1. calcite CaCO3 in R-3c, #167: PBE (remark: of the electrons alone, at long wavelengths) refractive index n 1.65, refractive index anisotropy (Δn) 0.186; vs experimental value: refractive index = 1.59 (293 K, average value), size of the birefringence = 0.17 (calcite, single crystal, visible light)
2. Ce7Ni3 in P63mc, #186: PBE+D3 (remark: it relaxed far from the starting structure) elastic stiffness c33 92.4 GPa, elastic stiffness c44 17.1 GPa, elastic stiffness c66 15.1 GPa
3. SmAlO3 in Pnma: r2SCAN+D3 average volume per atom 10 A^3/atom; vs experimental value: volume = 10.46 Å³/atom (diffraction)
4. AlB2-type HfB2 in P6/mmm: r2SCAN+D4 a 3.131 angstrom, cell parameter along the c axis 3.463 angstrom; vs experimental value: a = 3.14, c = 3.48 Å (powder)
5. KF in Fm-3m, on the r2SCAN structure: an optimally tuned hybrid computed Eg 11.7 eV; vs experimental value: optical gap = 9.8 eV (lowest absorption peak)
6. ZrI3 in Pmmn, #59: r2SCAN+rVV10 formation energy per atom -1.1 eV per atom; vs experimental value: ZrI3 (phase not stated): formation enthalpy = -397.48 kJ/mol (298 K)
7. AgAuTe4 in P2/c: r2SCAN+rVV10, harmonic (remark: the same as without the splitting, since it is a metal in r²SCAN+rVV10) maximum Gamma-point phonon wavenumber with the LO-TO correction 172 cm^-1
8. rock salt NaF in Fm-3m, #225: PBE elastic stiffness c33 90.3 GPa, elastic stiffness c44 26.8 GPa, elastic stiffness c66 26.8 GPa; vs experimental value: C44 = 28.1 GPa (cubic, single crystal, 298 K)
9. smithsonite (ZnCO3): optB88-vdW bulk elastic modulus 125 GPa; vs experimental value: bulk modulus = 124 GPa (compression equation of state)
10. Zr5Pb3 in P63/mcm, #193: BLYP formation energy per atom -0.2 eV per atom; vs experimental value: formation enthalpy = -404 kJ/mol (give or take 0.032, by direct synthesis calorimetry)
11. paraelectric RbH2PO4 in I-42d, #122: vdW-DF2 formation energy per atom -1.8 eV per atom; vs experimental value: formation enthalpy = -1562.9 kJ/mol (298 K)
12. δ-NbN: optB86b-vdW elastic stiffness c33 710 GPa, elastic stiffness c44 73.6 GPa, elastic stiffness c66 73.6 GPa; vs experimental value: C44 = 117 GPa (295 K, neutron scattering)
13. Cs2Ag2TiS4 in P42/mcm, #132, on the r2SCAN+rVV10 structure: LC-ωPBE computed Eg 6.9 eV; vs experimental value: band gap = 2.44 eV (optical absorption)
14. corundum-type Mg4Ta2O9 in P-3c1, #165: PBE (remark: without LO-TO splitting) highest Γ-point phonon frequency 786 cm^-1; vs experimental value: highest zone-centre phonon = 823 cm⁻¹ (powder, 84 K, Raman scattering)
15. gamma-CuBr in F-43m, #216, on the r2SCAN structure: r2SCANh computed Eg 1.8 eV; vs experimental value: band gap = 3.07 eV (zincblende, 4 K, two-photon absorption)
16. Cr3Ir in Pm-3n, #223: AM05 speed of sound for longitudinal waves 6.25 km/s, speed of sound (shear) 3.19 km/s, T_Debye 463 K; vs experimental value: Debye temperature = 449 K (calorimetric, specific heat)
17. PrLuSe3 in Cmcm, #63: HSEsol average volume per atom 26 A^3/atom; vs experimental value: volume = 25.67 Å³/atom (193 K, diffraction)
18. LaIr2 in Fd-3m: r2SCANh formation energy per atom -0.8 eV per atom
19. rock salt LiF: PBEsol maximum Gamma-point phonon wavenumber with the LO-TO correction 638 cm^-1, LO(Γ) frequency 638 cm^-1; vs experimental value: zone-centre LO phonon = 659 cm⁻¹ (NaCl type)
20. B20 CoSi in P213: vdW-DF-cx formation energy per atom -0.7 eV per atom; vs experimental value: formation enthalpy = -24 kcal/mol (FeSi type)
21. Ba3ZnSb2O9 in P63/mmc: r2SCAN, corrected for spin-orbit coupling computed direct band gap 3.09 eV
22. Cu2NiSn in Fm-3m: rev-vdW-DF2 average volume per atom 14 A^3/atom; vs experimental value: volume = 13.26 Å³/atom (diffraction)
23. inverse Heusler Fe2CoSi in F-43m: revTPSS formation energy per atom -0.5 eV per atom
24. bcc Ba: revPBE+D3 speed of sound for longitudinal waves 2.10 km/s, speed of sound (shear) 1.27 km/s, T_Debye 102 K; vs experimental value: longitudinal speed of sound = 2080 m/s, or 2.08 km/s (bcc, 293 K), transverse speed of sound = 1160 m/s (295 K), Debye temperature = 110 K (bcc)
25. rutile FeF2 in P42/mnm, #136: r2SCAN0 formation energy per atom -2.9 eV per atom; vs experimental value: formation enthalpy = -705.8 kJ/mol (298.15 K)
26. Ba3Ta2Se9 in P21/c: BEEF-vdW a 7.493 angstrom, b-axis lattice constant 12.701 angstrom, cell parameter along the c axis 17.937 angstrom, unit cell parameter beta 96.99 deg; vs experimental value: a = 7.358, b = 12.374, c = 17.593 Å (monoclinic Ba3TM2Se9 type, 273 K, single-crystal XRD, on the paper's own axes)
27. tetragonal rutile SnO2: optB88-vdW (remark: without LO-TO splitting) highest Γ-point phonon frequency 721 cm^-1; vs experimental value: highest zone-centre phonon = 782 cm⁻¹ (rutile, single crystal, B2g, Raman active)
28. Ni2NbAl in Fm-3m: r2SCAN a 5.948 angstrom; vs experimental value: a = 5.97 Å
29. LaB4 in P4/mbm, #127: r2SCAN+D4 formation energy per atom -0.6 eV per atom
30. Ce2O3 in P-3m1, on the r2SCAN+U structure: G0W0@HSE06 computed direct band gap 2.56 eV; vs experimental value: band gap = 2.4 eV
31. VOCl in Pmmn, #59: HSE06 V spin moment 1.52 Bohr magnetons; vs experimental value: ordered moment = 1.48 μB (orthorhombic, for V, 4 K)
32. Li2MoO3(TeO3) in P21/c, #14, on the r2SCAN structure: G0W0@r2SCAN, plus r2SCAN's shift by spin-orbit coupling computed Eg 5.2 eV